DFT results

Calculations on nickel(II) telluride (space group #194) (on the lattice of PdTe) with WC+SOC yield a net magnetization of 0.0 μB/atom.
With LDA, we obtain for Ni3Si (space group Pm-3m) a volume per atom of 10 A^3/atom.
With r2SCAN, we obtain for HfZrTi2N4 (space group #65) a volume per atom of 11 A^3/atom.
Calculations on CuAu-ordered Ga2PAs (space group P-4m2) with LDA yield a volume per atom of 21 A^3/atom.
With PET-OMAD-S (machine-learned potential), we obtain for K3Li5S4 (space group #215) a max. Γ phonon freq. (computed cell) of 331.7 cm⁻¹.
Calculations on BaMg2Sb2 (space group #164) with PET-OMAD-S (machine-learned potential) yield a Voigt–Reuss–Hill shear modulus of 23.49 GPa, a VRH-averaged elastic modulus E of 58.18 GPa, an elastic stiffness constant C11 of 68.53 GPa, an elastic stiffness constant C12 of 21.26 GPa, an elastic stiffness constant C13 of 23.08 GPa and an elastic stiffness constant C33 of 61.92 GPa.
Calculations on boron phosphide (space group #194) with PET-OMat-S (machine-learned potential) yield an energy difference ΔE with respect to the zincblende phase of 1236 meV atom⁻¹.
Calculations on AuIn2 (space group #225) (+1.6% biaxial strain in the (001) plane, other dimensions held) with r2SCAN yield an intrinsic resistivity at 300 K of 9 uOhm cm. Measurements on unstrained AuIn2 (Fm-3m) find a resistivity of 6.3 μΩ cm (273 K).
With PBE, we obtain for alpha-lithium oxide a Voigt–Reuss–Hill shear modulus of 66.41 GPa, a VRH-averaged elastic modulus E of 156.1 GPa, an elastic stiffness constant C11 of 201.9 GPa, an elastic stiffness constant C12 of 19.20 GPa and an elastic stiffness constant C44 of 53.54 GPa. Experiment gives it a Young's modulus of 140 GPa (ceramic), a C11 of 202 GPa (300 K, inelastic neutron scattering), a C12 of 25 GPa and a C44 of 59 GPa (300 K, inelastic neutron scattering).
Calculations on D022 TaGa3 (+2.4% biaxial strain in the (001) plane, other dimensions held) with PBEsol yield an electronic density of states near the Fermi level (within about 0.2 eV) of 0.239 states/eV per atom, an orientationally averaged unscreened plasma frequency of 2.793 eV, an intraband plasma energy for polarisation parallel to the basal plane of 2.875 eV, a Drude ħω_p (c-axis component) of 2.621 eV, a ρ0λ averaged over transport directions of 32.30 10⁻¹⁶ Ω m² and a resistivity–mean free path product in the basal plane of 33.11 10⁻¹⁶ Ω m².
With PBE, we obtain for VNbCN (space group #25) (on the lattice of TaNbCN) an electronic density of states near the Fermi level (within about 0.2 eV) of 0.833 states/eV per atom and an average electron speed at the Fermi level of 2.303 10⁵ m/s.
With r2SCAN, we obtain for TaNbRu2 (space group #123) a frequency of the lowest Γ-point optical mode (negative values denote imaginary frequencies) of 105.5 cm⁻¹.
With PBE, we obtain for Al2SbP (space group #166) an electronic density of states near the Fermi level (within about 0.2 eV) of 0.381 states/eV per atom and an average electron speed at the Fermi level of 8.608 10⁵ m/s.
With PBEsol, we obtain for rock-salt BaSe (space group Fm-3m) (+2% biaxial strain in the (001) plane, other dimensions held) an average distance from each atom to its closest neighbor of 3.279 Å, a min. Se–1NN distance of 3.279 Å and a maximum distance from Se to its first-shell neighbors of 3.345 Å.
Calculations on silicon disulfide (space group #154) with PBEsol yield a volume per atom of 21 A^3/atom. Experiment gives SiS2 (I-42d) a volume of 21.34 Å³/atom (diffraction).
With PBEsol, we obtain for WTiC (space group I-4m2) a theoretical density of 10.68 g/cm^3, an average distance from each atom to its closest neighbor of 2.041 Å, a unit cell dimension a of 4.223 Å, a unit cell dimension c of 8.500 Å and an average of the 3 shortest interatomic distances from the Ti site of 2.103 Å.